formula, space group, case, method, result, expt.
AlMnNb4Si2, "I4/mcm, tetragonal", compare: mixture, PBEsol against the same mixture relaxed again, PBEsol decomposition energy ΔE_decomp (compound minus competing-phase mixture) 79 meV atom⁻¹, -
thallium(I) hexafluoroantimonate, "R-3, rhombohedral", -, r2SCAN, modulus of rigidity (G) 9 GPa; Young's modulus 24 GPa, -
Ti4O5, "Im-3m, cubic", -, r2SCAN, net spin moment 0.00 Bohr magnetons per atom, -
chalcopyrite Ga0.5Al0.5N, -, -, r2SCAN, net spin moment 0.00 Bohr magnetons per atom, -
GaIr4Ta3, "C2/m, monoclinic", -, r2SCAN, volume 15.5 Å3/atom, -
cobalt sesquioxide, "I-4m2, tetragonal", -, r²SCAN+U+rVV10, maximum local magnetic moment 2.68 μ_B; saturation magnetisation μ_0M_s 0.00 T; energy of the lowest non-ferromagnetic order relative to the ferromagnetic state -299 meV per magnetic atom, -
Ti2MnFe, Fm-3m, -, r2SCAN, compression modulus 53 GPa, -
Hf21TlSb13N15, "R3, rhombohedral", -, r2SCAN, crystallographic density D_x 9.63 g/cm^3; energy relative to the most stable decomposition products 161 meV atom⁻¹; cohesive energy per atom 5.97 eV/atom; total DOS at the Fermi energy 0.28 per eV per atom, -
K2AlBrCl4, Pbcm, -, r²SCAN+rVV10, modulus of rigidity (G) 5 GPa; Young's modulus 13 GPa, -
alpha-cristobalite GeO2, P41212, -, HSE06, calculated minimum vertical gap between the valence and conduction bands 5.50 eV; crystallographic density D_x 3.71 g/cm^3; energy relative to the most stable decomposition products 15 meV atom⁻¹, "GeO2 (amorphous, glass): density = 3.65 g/cm³; GeO2 (rutile, P42/mnm): band gap = 4.68 eV (10 K, optical absorption)"
Pt2ReTa4, "P2_1/m, monoclinic", -, r2SCAN, heat of formation -0.44 eV/atom, -
Zr6NaC2, "P-3m1, trigonal", (0001) slab, r2SCAN, specific surface energy 0.33 J m-2, -